Computed values

With PET-MAD, harmonic, on a structure that the potential relaxed and DFT didn't, we obtain for chalcopyrite copper indium sulfide (remark: without LO-TO splitting) a highest Γ-point phonon frequency of 316 cm⁻¹. In experiments on CuInS2 (I-42d), the highest zone-centre phonon is 328 cm⁻¹ (infrared spectroscopy).

With vdW-DF2, we obtain for Li2ZrF6 (P-31m) (remark: without LO-TO splitting) a highest Γ-point phonon frequency of 547 cm⁻¹.

Calculations on double perovskite barium magnesium tungstate (Fm-3m) with PET-MAD, harmonic, on a structure that the potential relaxed and DFT didn't (remark: without LO-TO splitting) yield a highest Γ-point phonon frequency of 790 cm⁻¹. When it is measured, the highest zone-centre phonon is 813 cm⁻¹ (powder, Raman).

Calculations on scheelite YLF with PBE+D3 (remark: without LO-TO splitting) yield a highest Γ-point phonon frequency of 457 cm⁻¹. Measurements on LiYF4 (I41/a) find a highest zone-centre phonon of 447 cm⁻¹ (Raman).

Calculations on delafossite LaCuO2 (R-3m) with RPBE (remark: without LO-TO splitting) yield a highest Γ-point phonon frequency of 599 cm⁻¹. Experiment gives it a highest zone-centre phonon of 652 cm⁻¹ (3-layer polytype, powder, Raman).

With MS2, we obtain for rutile MgF2 (P42/mnm) (remark: without LO-TO splitting) a highest Γ-point phonon frequency of 516 cm⁻¹. As measured, MgF2 (P42/mnm) has a highest zone-centre phonon of 511.2 cm⁻¹ (rutile, single crystal, 300 K, Raman spectroscopy).

Calculations on ilmenite NiTiO3 (R-3) with PET-OMat, harmonic, on a structure that the potential relaxed and DFT didn't (remark: without LO-TO splitting) yield a highest Γ-point phonon frequency of 682 cm⁻¹. As measured, it has a highest zone-centre phonon of 705 cm⁻¹ (powder, Raman spectroscopy).

Calculations on skutterudite cobalt triarsenide with BLYP (remark: without LO-TO splitting) yield a highest Γ-point phonon frequency of 273 cm⁻¹.

With PBE+D3, we obtain for CdI2-type zirconium diselenide (remark: without LO-TO splitting) a highest Γ-point phonon frequency of 249 cm⁻¹.

Calculations on spinel LiTi2O4 with PBEsol (remark: without LO-TO splitting) yield a highest Γ-point phonon frequency of 628 cm⁻¹. In the lab, LiTi2O4 (Fd-3m) shows a highest zone-centre phonon of 625.4 cm⁻¹ (film, 294 K, polarised Raman scattering).

Calculations on antimonselite (antimony selenide) with PBEsol, harmonic, on the crystal relaxed again in that (remark: without LO-TO splitting) yield a highest Γ-point phonon frequency of 215 cm⁻¹. Experimentally, it has a highest zone-centre phonon of 213.3 cm⁻¹ (orthorhombic Pbnm, single crystal, Raman spectroscopy).

With rev-vdW-DF2, we obtain for YAG (Y3Al5O12) (Ia-3d) (remark: without LO-TO splitting) a highest Γ-point phonon frequency of 845 cm⁻¹. Experiment gives it a highest zone-centre phonon of 857 cm⁻¹ (garnet, powder, 300 K, Raman spectroscopy).

Calculations on SiP2O7 (Pa-3) with optB88-vdW (remark: without LO-TO splitting) yield a highest Γ-point phonon frequency of 1310 cm⁻¹. In the lab, it shows a highest zone-centre phonon of 1234 cm⁻¹ (cubic, polycrystal, Ag mode, Raman spectroscopy).

Calculations on TbPO4 (I41/amd) with PBE0 (remark: without LO-TO splitting) yield a highest Γ-point phonon frequency of 1071 cm⁻¹. In experiments on it, the highest zone-centre phonon is 1048 cm⁻¹ (295 K, micro-Raman).

With rev-vdW-DF2, we obtain for hcp magnesium (remark: without LO-TO splitting) a highest Γ-point phonon frequency of 243 cm⁻¹. When Mg (P63/mmc) is measured, the highest zone-centre phonon is 7.23 THz (hcp, 290 K, Γ3+ mode, from force-constant fit to measured phonon data).

With HSE06, we obtain for indium arsenide (remark: without LO-TO splitting) a highest Γ-point phonon frequency of 213 cm⁻¹. In the lab, it shows a highest zone-centre phonon of 217.3 cm⁻¹ (zinc blende, 300 K, Raman).

With HSE06, we obtain for potassium thioantimonate (Cmc2_1) (remark: without LO-TO splitting) a highest Γ-point phonon frequency of 389 cm⁻¹. As measured, it has a highest zone-centre phonon of 390 cm⁻¹ (powder, Raman).

Calculations on powellite (calcium molybdate) with LDA (remark: without LO-TO splitting) yield a highest Γ-point phonon frequency of 890 cm⁻¹. In experiments on it, the highest zone-centre phonon is 877 cm⁻¹ (Raman spectroscopy).

With PBEsol, we obtain for tetragonal bismuth oxyiodide (remark: without LO-TO splitting) a highest Γ-point phonon frequency of 437 cm⁻¹.

Calculations on stannite CZTSe with r2SCAN+rVV10 (remark: without LO-TO splitting) yield a highest Γ-point phonon frequency of 232 cm⁻¹. Measurements on Cu2ZnSnSe4 (I-4) find a highest zone-centre phonon of 236 cm⁻¹ (powder, Raman).

With BEEF-vdW, we obtain for Sr-122 (I4/mmm) (remark: without LO-TO splitting) a highest Γ-point phonon frequency of 260 cm⁻¹. Experiment gives SrFe2As2 (I4/mmm) a highest zone-centre phonon of 264 cm⁻¹ (tetragonal ThCr2Si2 type, 300 K, polarized Raman scattering).

Calculations on B2 thallium chloride with optB86b-vdW (remark: without LO-TO splitting) yield a highest Γ-point phonon frequency of 59 cm⁻¹. As measured, TlCl (Pm-3m) has a zone-centre TO phonon of 62.8 cm⁻¹ (infrared absorption maximum).

Calculations on rock-salt potassium bromide with r2SCAN0 (remark: without LO-TO splitting) yield a highest Γ-point phonon frequency of 116 cm⁻¹. Experiment gives KBr (Fm-3m) a highest zone-centre phonon of 115 cm⁻¹ (film, far-infrared transmission).

With optB88-vdW, we obtain for m-lanthanum vanadate (remark: without LO-TO splitting) a highest Γ-point phonon frequency of 873 cm⁻¹. In the lab, it shows a highest zone-centre phonon of 881 cm⁻¹ (monazite, infrared).

Calculations on portlandite (calcium hydroxide) with vdW-DF-cx (remark: without LO-TO splitting) yield a highest Γ-point phonon frequency of 3628 cm⁻¹. In the lab, it shows a highest zone-centre phonon of 3645 cm⁻¹ (brucite type, powder, infrared spectroscopy).

With BEEF-vdW, we obtain for cubic chromium nitride (remark: without LO-TO splitting) a highest Γ-point phonon frequency of 519 cm⁻¹. As measured, CrN (Fm-3m) has a highest zone-centre phonon of 403 cm⁻¹ (film, 300 K, far-infrared ellipsometry).

With HSE06+D3, we obtain for Cu3N (Pm-3m) (remark: without LO-TO splitting) a highest Γ-point phonon frequency of 709 cm⁻¹. Measurements on Cu3N (cubic anti-ReO3, Pm-3m) find a highest zone-centre phonon of 629.1 cm⁻¹ (film, FTIR reflectivity and transmissivity).

Calculations on 9R-barium ruthenate (R-3m) with r2SCANh (remark: without LO-TO splitting) yield a highest Γ-point phonon frequency of 677 cm⁻¹. Experimentally, it has a highest zone-centre phonon of 625 cm⁻¹ (9-layer polytype, single crystal, 300 K, Raman scattering).

Calculations on Bi2MnTe4 (R-3m) with r2SCAN+D3 (remark: D3 may have made this false; without LO-TO splitting) yield a highest Γ-point phonon frequency of 158 cm⁻¹.

Calculations on Ba2CuTeO6 (C2/m) with r2SCAN+U (remark: without LO-TO splitting) yield a highest Γ-point phonon frequency of 725 cm⁻¹.

With r2SCAN+rVV10, we obtain for C12A7 (I-4) (remark: without LO-TO splitting) a highest Γ-point phonon frequency of 939 cm⁻¹.

With r2SCAN+rVV10, we obtain for Sn4As3 (tin arsenide) (R-3m) (remark: without LO-TO splitting) a highest Γ-point phonon frequency of 172 cm⁻¹. As measured, Sn4As3 (R3m) has a highest zone-centre phonon of 178 cm⁻¹ (single crystal, polarized Raman).